compound & symmetry & system & method & result & measured \\
\hline
Si3P2 & C2/m, #12 & - & r2SCAN meta-GGA & mean atomic volume 23.1 Å3/atom & - \\
TlNdS2 & Fd-3m & - & DFT (PBEsol) & f → unoccupied band transition energy within Hubbard-I 6.0 eV & - \\
Pb2BO3Br & P321, #150 & - & HSE06 hybrid DFT & theoretical E_gap 4.26 eV & band gap 3.33 eV (UV absorption edge) \\
CuSrSi3 & I4mm, #107 & - & r2SCAN meta-GGA & mean atomic volume 17.9 Å3/atom & - \\
thorium ditelluride & P4/nmm, #129 & - & r²SCAN+D4 & net magnetic moment μ 0.00 μ_B/atom & - \\
ScGe2Cl6F & P-6m2, #187 & - & rev-vdW-DF2 & ρ 2.74 g/cc; E_hull (compound itself excluded from the hull) 215 meV per atom & - \\
calcium carbodiimide & P63/mmc, #194 & - & DFT (PBEsol) & mean atomic volume 14.3 Å3/atom & CaCN2 (R-3m): volume 14.54 Å³/atom (diffraction) \\
plumbous bromide & Fm-3m, #225 & - & r²SCAN, of the electrons alone, at long wavelengths & optical birefringence 0.000; real part of the refractive index 2.265 & PbBr2 (Pnma): refractive index 2.53 (white light) \\
N2BrCl & Pmma, #51 & - & r²SCAN+D4 & formation enthalpy -0.04 eV atom⁻¹ & - \\
GaNi2Mg & Fm-3m, #225 & - & r²SCAN, from the optical spectrum & intraband plasma energy ħω_p 6.72 eV & - \\
Ga3MgCa & I-4m2, #119 & - & r2SCAN meta-GGA & net magnetic moment μ 0.00 μ_B/atom & - \\
RhScH3 & Cmcm, #63 & - & DFT (PBEsol) & room-temperature resistivity 9.4 μΩ·cm & - \\
SnBrF3 & P4/nmm, #129 & - & rev-vdW-DF2 & ρ 4.27 g/cc & - \\
MgHgPO4 & C2/c & - & r²SCAN+rVV10 & ρ 5.76 g/cc; E_hull (compound itself excluded from the hull) 26 meV per atom; cohesive energy Ec 4.77 eV atom⁻¹ & - \\
Na5LaW4O16 & I41/a & temperature: 300 & Boltzmann equation in PET-MAD, on a structure that the potential relaxed and DFT didn't & average lattice thermal conductivity at 300 K from the Boltzmann transport equation with a machine-learned potential 1.03 W m⁻¹ K⁻¹; MLIP-BTE lattice thermal conductivity κL in the best-conducting direction at 300 K 1.06 W m⁻¹ K⁻¹; lowest directional lattice thermal conductivity at 300 K from the Boltzmann transport equation with a machine-learning interatomic potential 1.01 W m⁻¹ K⁻¹; anisotropy factor κ_lat(max)/κ_lat(min) at T = 300 K from the BTE with MLIP force constants 1.05; mean phonon thermal conductivity κph at 300 K for isotopically pure material (Boltzmann transport, machine-learned force field) 1.03 W m⁻¹ K⁻¹; mode-averaged relative phonon linewidth ⟨Γ/ω⟩ (MLFF + BTE, 300 K) 4.8 % & - \\
SnCaS2 & P4/mmm, #123 & - & vdW-DF3-opt2 & net magnetic moment μ 0.00 μ_B/atom & - \\